Calculations on wurtzite AlSb with GGA-PBE yield a ρ of 4.104 g/cm³, a mean nearest-neighbor separation of 2.691 Å, a unit cell dimension a of 4.387 Å, a unit-cell edge length c of 7.222 Å and a mean bond length between the Sb site and its 4 nearest neighbours of 2.694 Å. In the lab, AlSb (F-43m) shows a density of 4.26 g/cm³ (300 K). With r²SCAN, we obtain for rhombohedral TiMg₂GeO₆ (space group R3) a ρ of 4.445 g/cm³, a mean nearest-neighbor separation of 1.928 Å, a unit cell dimension a of 5.040 Å, a unit-cell edge length c of 13.51 Å and a mean bond length between the Ti site and its 6 nearest neighbours of 1.985 Å. Calculations on full-Heusler AlNi₂Mn (under uniaxial strain of +1.5% in the [001] direction) with GGA-PBEsol yield a ρ of 7.097 g/cm³, a mean nearest-neighbor separation of 2.474 Å, a shortest Al–neighbor distance in the first coordination shell of 2.474 Å, a d_max from Al to its first coordination shell of 2.474 Å and a strain averaged over the two transverse directions of -0.685 %. With PBE+D3(BJ), we obtain for hexagonal Zr₂S₃Se (space group P6̄m2) a ρ of 4.441 g/cm³, a mean nearest-neighbor separation of 2.595 Å, a unit cell dimension a of 3.571 Å, a unit-cell edge length c of 24.21 Å and a mean bond length between the Zr site and its 6 nearest neighbours of 2.608 Å. With GGA-PBEsol, we obtain for vacancy-ordered double perovskite Cs2WCl6 (space group Fm-3m) a ρ of 4.246 g/cm³, a mean nearest-neighbor separation of 2.635 Å, a unit cell dimension a of 10.12 Å and a mean bond length between the W site and its 6 nearest neighbours of 2.365 Å. Experiment gives it a = 10.245 Å (293 K, diffraction). With r²SCAN, we obtain for TiNb2Mo3N6 (space group P3m1) a ρ of 8.195 g/cm³, a mean nearest-neighbor separation of 2.174 Å, a unit cell dimension a of 2.884 Å, a unit-cell edge length c of 17.04 Å and a mean bond length between the Ti site and its 6 nearest neighbours of 2.129 Å. Calculations on L12 MnZn3 (space group Pm-3m) (spins alternating (001) planes) with GGA-PBE yield a ρ of 7.549 g/cm³ and a mean nearest-neighbor separation of 2.668 Å. Calculations on trigonal Hg₂SSe (space group P3m1) with GGA-PBEsol yield a ρ of 7.802 g/cm³, a mean nearest-neighbor separation of 2.590 Å, a unit cell dimension a of 4.253 Å, a unit-cell edge length c of 13.92 Å and a mean bond length between the Hg site and its 4 nearest neighbours of 2.607 Å. Calculations on rhombohedral Al₂O₃ (space group R3m) (external pressure of 7.5 GPa) with GGA-PBEsol yield a ρ of 3.839 g/cm³, a mean nearest-neighbor separation of 1.847 Å and a smallest separation between any aluminum atom and another atom of 1.726 Å. Experimentally, Al2O3 (hexagonal, R-3c) at ambient pressure has a density of 3970 kg/m³. With GGA-PBE, we obtain for cubic FeZrSr₂O₆ (space group Fm3̄m) (under uniaxial strain of -1.6% in the [110] direction) a ρ of 5.606 g/cm³, a mean nearest-neighbor separation of 2.079 Å, a shortest O–neighbor distance in the first coordination shell of 1.881 Å, a d_max from O to its first coordination shell of 2.080 Å and a strain averaged over the two transverse directions of 0.455 %. With GGA-PBEsol, we obtain for rhombohedral BiCo₃Li₂O₈ (space group R3̄m) a ρ of 6.034 g/cm³, a mean nearest-neighbor separation of 1.916 Å, a unit cell dimension a of 5.709 Å, a unit-cell edge length c of 15.43 Å and a mean bond length between the Bi site and its 6 nearest neighbours of 2.192 Å. Calculations on trigonal Ga₂Cd₂O₅ (space group P3̄m1) with rev-vdW-DF2 yield a ρ of 6.905 g/cm³, a mean nearest-neighbor separation of 2.133 Å, a unit cell dimension a of 3.119 Å, a unit-cell edge length c of 12.68 Å and a mean bond length between the Cd site and its 6 nearest neighbours of 2.332 Å. With GGA-PBEsol, we obtain for orthorhombic TiGe₃O₈ (space group Cmmm) a ρ of 5.625 g/cm³, a mean nearest-neighbor separation of 1.897 Å, a unit cell dimension a of 6.306 Å, a cell length b of 6.336 Å, a unit-cell edge length c of 5.819 Å and a mean bond length between the Ge site and its 6 nearest neighbours of 1.903 Å. With GGA-PBE, we obtain for cubic ReTe₂ (space group Pa3̄) (-0.8% isotropic strain within the (110) plane) a ρ of 10.47 g/cm³, a mean nearest-neighbor separation of 2.693 Å, a shortest Te–neighbor distance in the first coordination shell of 2.691 Å, a d_max from Te to its first coordination shell of 3.016 Å and an out-of-plane strain ε⊥ for the (110) orientation of 0.601 %. Experimentally, unstrained ReTe2 (orthorhombic, Pbca) has a density of 9.712 g/cm³ (X-ray density). Calculations on monoclinic Hf₄Bi₂LiNaO₁₂ (space group Pm) with r²SCAN yield a ρ of 8.765 g/cm³, a mean nearest-neighbor separation of 2.107 Å, a unit cell dimension a of 5.572 Å, a cell length b of 7.982 Å, a unit-cell edge length c of 5.767 Å and a conventional unit-cell parameter β of 90.03 deg. Calculations on trigonal Ga₅InN₅Sb (space group P3m1) with DFT-LDA yield a ρ of 6.413 g/cm³, a mean nearest-neighbor separation of 2.009 Å, a unit cell dimension a of 3.200 Å, a unit-cell edge length c of 19.14 Å and a mean bond length between the N site and its 4 nearest neighbours of 1.974 Å. With GGA-PBEsol, we obtain for rhombohedral Pd₄GeSi₃ (space group R3) a ρ of 8.417 g/cm³, a mean nearest-neighbor separation of 2.546 Å, a unit cell dimension a of 6.793 Å, a unit-cell edge length c of 8.628 Å and a mean bond length between the Pd site and its 13 nearest neighbours of 2.791 Å. Calculations on TiMoN2 (space group R-3m) with GGA-PBE yield a ρ of 7.251 g/cm³, a mean nearest-neighbor separation of 2.122 Å, a unit cell dimension a of 3.007 Å, a unit-cell edge length c of 15.07 Å and a mean bond length between the Ti site and its 6 nearest neighbours of 2.100 Å. Calculations on tetragonal Mn₉PtFe₂ (space group P4/mmm) with DFT-LDA yield a ρ of 10.65 g/cm³, a mean nearest-neighbor separation of 2.404 Å, a unit cell dimension a of 3.481 Å, a unit-cell edge length c of 10.31 Å and a mean bond length between the Mn site and its 12 nearest neighbours of 2.452 Å. Calculations on PdMg (space group R-3m) with GGA-PBEsol yield a ρ of 6.758 g/cm³, a mean nearest-neighbor separation of 2.699 Å, a unit cell dimension a of 2.989 Å, a unit-cell edge length c of 12.46 Å and a smallest separation between any palladium atom and another atom of 2.699 Å. Calculations on trigonal Cd₂SbCl (space group P3m1) with GGA-PBE yield a ρ of 4.618 g/cm³, a mean nearest-neighbor separation of 2.802 Å, a unit cell dimension a of 4.790 Å, a unit-cell edge length c of 6.915 Å and a mean bond length between the Sb site and its 4 nearest neighbours of 2.775 Å. Calculations on cubic K2SiF6 (space group Fm-3m) with GGA-PBE yield a ρ of 2.574 g/cm³, a mean nearest-neighbor separation of 1.991 Å, a unit cell dimension a of 8.283 Å and a mean bond length between the K site and its 12 nearest neighbours of 2.950 Å. In the lab, it shows a density of 2.66 g/cm³ (cubic) and a = 8.133 Å (hieratite). With GGA-PBEsol, we obtain for cubic MoOSe (space group P2₁3) a ρ of 7.370 g/cm³, a mean nearest-neighbor separation of 2.232 Å, a unit cell dimension a of 5.562 Å and a mean bond length between the Mo site and its 3 nearest neighbours of 2.057 Å. Calculations on trigonal ZrSiC₂ (space group P3m1) with GGA-PBEsol yield a ρ of 4.516 g/cm³, a mean nearest-neighbor separation of 1.979 Å, a unit cell dimension a of 3.316 Å and a mean bond length between the Zr site and its 4 nearest neighbours of 2.134 Å. Calculations on monoclinic YGa₂BN₄ (space group Pm) with GGA-PBEsol yield a ρ of 5.371 g/cm³, a mean nearest-neighbor separation of 1.790 Å, a unit cell dimension a of 5.101 Å, a cell length b of 3.243 Å, a unit-cell edge length c of 5.517 Å and a conventional unit-cell parameter β of 90.32 deg. With GGA-PBE, we obtain for C14 Mn₂Nb a ρ of 8.526 g/cm³, a mean nearest-neighbor separation of 2.511 Å, a unit cell dimension a of 4.807 Å, a unit-cell edge length c of 7.893 Å and a mean bond length between the Mn site and its 6 nearest neighbours of 2.419 Å. Experimentally, Mn2Nb (P63/mmc) has a = 4.89, c = 8 Å (C14, powder, second phase present, XRD Rietveld). With GGA-PBE, we obtain for monoclinic PbGeSiS₆ (space group P2) a ρ of 2.831 g/cm³, a mean nearest-neighbor separation of 2.220 Å, a unit cell dimension a of 6.651 Å, a cell length b of 7.415 Å, a unit-cell edge length c of 6.770 Å and a conventional unit-cell parameter β of 118.5 deg. Calculations on TiCu (space group R-3m) with GGA-PBEsol yield a ρ of 6.687 g/cm³, a mean nearest-neighbor separation of 2.660 Å, a unit cell dimension a of 2.660 Å, a unit-cell edge length c of 13.55 Å and a smallest separation between any copper atom and another atom of 2.660 Å. As measured, TiCu (amorphous) has a density of 6.25 g/cm³. Calculations on tetragonal Ca₈Sb₄OH₂ (space group I4/mmm) with GGA-PBEsol yield a ρ of 3.886 g/cm³, a mean nearest-neighbor separation of 2.575 Å, a unit cell dimension a of 4.598 Å, a unit-cell edge length c of 33.38 Å and an average Ca-site bond length (first coordination sphere) of 2.401 Å. With GGA-PBEsol, we obtain for tetragonal Cu₂MnLa (space group P4/mmm) (remark: not the ground state) a ρ of 7.831 g/cm³, a mean nearest-neighbor separation of 2.686 Å, a unit cell dimension a of 3.135 Å, a unit-cell edge length c of 6.924 Å and a mean bond length between the Cu site and its 13 nearest neighbours of 2.905 Å. With DFT-LDA, we obtain for orthorhombic Pb₃CaSr₂O₉ (space group Cmmm) a ρ of 7.396 g/cm³, a mean nearest-neighbor separation of 2.200 Å, a unit cell dimension a of 5.926 Å, a cell length b of 17.88 Å, a unit-cell edge length c of 4.157 Å and a mean bond length between the Pb site and its 6 nearest neighbours of 2.106 Å. Calculations on CaInAs (space group P3m1) with GGA-PBEsol yield a ρ of 4.766 g/cm³, a mean nearest-neighbor separation of 2.803 Å, a unit cell dimension a of 4.147 Å, a unit-cell edge length c of 5.376 Å and a mean bond length between the Ca site and its 6 nearest neighbours of 3.136 Å.